Simulation summary

Compound & Space group & System & expt. & Functional & Result \\
\hline
Pt$_{4}$S$_{4}$Se$_{3}$Te & Pm & - & - & r2SCAN+D3(BJ) & unit-cell edge length a 6.377 Å; b-axis lattice constant 3.685 Å; unit-cell parameter c 10.22 Å \\
Cr$_{2}$GaC MAX phase & - & Cu$_{\mathrm{Ga}}$, 1 in 8 & - & PBEsol & unit-cell edge length a 2.819 Å; unit-cell parameter c 12.43 Å; mean dopant–neighbour distance over the 12 closest atoms 2.722 Å; per-atom volume change ΔV/V$_{0}$ -0.481 % \\
PtZn$_{3}$ & Pmmn & - & - & r2SCAN & unit-cell edge length a 4.373 Å; b-axis lattice constant 5.334 Å; unit-cell parameter c 4.811 Å; crystal density 11.58 g/cm³; avg. NN distance r$_{NN}$ 2.634 Å; shortest interatomic distance 2.608 Å \\
MnB & Cmcm & Lu substituting for Mn, 12.5% Lu & - & r2SCAN & unit-cell edge length a 3.072 Å; b-axis lattice constant 7.933 Å; unit-cell parameter c 2.987 Å; mean dopant–neighbour distance over the 7 closest atoms 2.389 Å; per-atom volume change ΔV/V$_{0}$ 9.084 % \\
ZrTiTe$_{4}$ & P2/m & - & c = 6.55 Å (X-ray diffraction, on the paper's own axes) & rVV10 & unit-cell edge length a 6.667 Å; b-axis lattice constant 3.928 Å; unit-cell parameter c 6.805 Å \\
PtPdS$_{4}$ & C2/m & - & - & r2SCAN+D3(BJ) & unit-cell edge length a 11.14 Å; b-axis lattice constant 3.517 Å; unit-cell parameter c 6.088 Å \\
BaSrO2 & P-6m2 & - & - & r2SCAN & unit-cell edge length a 3.667 Å; unit-cell parameter c 6.433 Å \\
RuWO$_{5}$ & Amm2 & N$_{\mathrm{O}}$ (next to 1 Ru and 2 W), under -0.75% of biaxial strain in the (100) plane (on the ordered crystal's own axes), 10% N & - & PBEsol & unit-cell edge length a 3.741 Å; b-axis lattice constant 3.880 Å; unit-cell parameter c 12.20 Å; mean dopant–neighbour distance over the 3 closest atoms 1.953 Å; per-atom volume change ΔV/V$_{0}$ 0.117 % \\
Ba$_{2}$TiMnSe$_{6}$ & P$\bar{3}$m1 & - & - & PBEsol & unit-cell edge length a 6.913 Å; unit-cell parameter c 5.845 Å; crystal density 5.844 g/cm³; avg. NN distance r$_{NN}$ 2.657 Å; average distance from Ba to its 12 nearest neighbors 3.491 Å \\
Zr6GaBi & Pm-3 & Hg substituting for Ga, 1 in 4 & - & r2SCAN & unit-cell edge length a 5.611 Å; mean dopant–neighbour distance over the 12 closest atoms 3.175 Å; per-atom volume change ΔV/V$_{0}$ 0.604 % \\
Hf$_{3}$PtS$_{8}$ & C2/m & - & - & r2SCAN+D3(BJ) & unit-cell edge length a 13.38 Å; b-axis lattice constant 3.605 Å; unit-cell parameter c 12.21 Å \\
Ti$_{3}$GaN$_{2}$ & P6$_{3}$/mmc & - & - & r2SCAN & unit-cell edge length a 2.998 Å; unit-cell parameter c 18.11 Å \\